DFT results

In2O3 (space group C2/m), (110) surface, t_film = 9.5 Å by LAK → ionization energy 6.3 eV; vs lab value: In2O3 (Ia-3): ionisation energy 8.15 eV
ordered Cd0.5Zn0.5O (space group R3m), (11-20) surface, t_film = 5.1 Å by PBE+D3(BJ) → ionization energy 5.7 eV
baddeleyite-type HfO2, (001) surface, t_film = 7.8 Å by AM05 → ionization energy 7.0 eV
In3AsSb2 (space group P3m1), (11-20) surface, t_film = 6.8 Å by DFT (PBE) → ionization energy 4.6 eV
AlAs, (110)-cut slab, with a thickness of about 14 Å by HSE06 hybrid DFT → ionization energy 5.8 eV
PdPtK4 (space group R-3m), (11-20) surface, t_film = 8.0 Å by DFT (PBEsol) → ionization energy 3.1 eV
ordered Hg0.5Zn0.5S (space group R3m), (11-20) surface, t_film = 4.0 Å by HSE06@PBE → ionization energy 6.6 eV
Pb3SnO4 (space group I4mm), 2D slab, number of layers: 1 by PBE0@PBE (remark: doubtful) → ionization energy 5.3 eV
Al2S3 (space group R-3c), (10-10) surface, t_film = 3.5 Å by DFT (PBEsol) → ionization energy 6.3 eV
CdMnCl4 (space group C2/m), sheet, 2 layers by HSE06 hybrid DFT → ionization energy 7.9 eV
Cd2CaSrBr8, 2D slab by r2SCAN+D4 → ionization energy 7.8 eV
ZnTe, (110) surface, t_film = 13.0 Å by PBE0@PBE → ionization energy 6.0 eV; vs lab value: ionisation energy 5.76 eV ((110) face)
PtS2 (space group P-3m1), sheet, 3 layers by DFT-LDA → ionization energy 5.6 eV
GaIn4PAs4 (space group I-4m2), (100) surface, t_film = 6.3 Å by DFT (PBEsol) → ionization energy 4.9 eV
SrGeTeS6 (space group P312), (11-20) surface, t_film = 12.7 Å by DFT (PBEsol) (remark: doubtful: the cells may differ in a second way, such as a distortion that only some of them made, so their differences needn't come from the stated change) → ionization energy 6.4 eV
NiPtO4 (space group C2/m), 2D slab, 2-layer slab by vdW-DF-C09 → ionization energy 7.4 eV
ordered Hf0.5Zr0.5S2 (space group P2/m), 2D slab, 3-layer slab by r2SCAN+D3(BJ)-ATM → ionization energy 6.7 eV
alpha-quartz SiO2 (space group P3221), (0001) surface, t_film = 9.1 Å by DFT (PBEsol) → ionization energy 8.4 eV; vs lab value: SiO2 (amorphous): ionisation energy 9.4 eV
GaIn2P3 (space group Imm2), (010) surface, t_film = 6.1 Å by WC → ionization energy 5.0 eV
tetragonal γ-AlLiO2, (001) surface, t_film = 9.4 Å by DFT-LDA → ionization energy 6.6 eV
θ-Al2O3 (space group C2/m), (100) surface, t_film = 5.8 Å by PBEsol+D3 → ionization energy 7.1 eV
SrRbCO3F (space group P-6m2), (11-20) surface, t_film = 13.2 Å by r2SCAN meta-GGA → ionization energy 5.6 eV
SnSSe (space group C2/m), sheet, 2 layers by PBE0@PBE → ionization energy 7.0 eV
Al3P2As (space group Imm2), (100) surface, t_film = 3.9 Å by PBE+D3(BJ) → ionization energy 6.1 eV
ordered In0.6Al0.4As (space group Imm2), (100) surface, t_film = 6.3 Å by DFT (PBEsol) → ionization energy 5.2 eV
Sn2Pb3S2Se3 (space group R-3m), (11-20) surface, t_film = 4.3 Å by DFT (PBE) → ionization energy 4.7 eV
ordered GeTe0.5Se0.5 (space group Pmc21), 2D slab, 4-layer slab by rev-vdW-DF2 (remark: doubtful) → ionization energy 4.1 eV
TlSbPBr (space group R3m), (11-20) surface, t_film = 7.9 Å by DFT (PBE) → ionization energy 4.2 eV
Si (space group C2/m), (001) surface, 4.7 Å film, hydrogen-capped by HSE06 hybrid DFT → ionization energy 5.7 eV
MoSTe, 2D slab by DFT (PBEsol) (remark: doubtful) → ionization energy 5.9 eV
ordered Cd0.5Mg0.5O (space group R-3m), (10-10) surface, t_film = 4.5 Å by HSE03 → ionization energy 4.8 eV
ordered HgSe0.4Te0.6 (space group R3m), (11-20) surface, t_film = 4.5 Å by DFT (PBEsol) → ionization energy 5.1 eV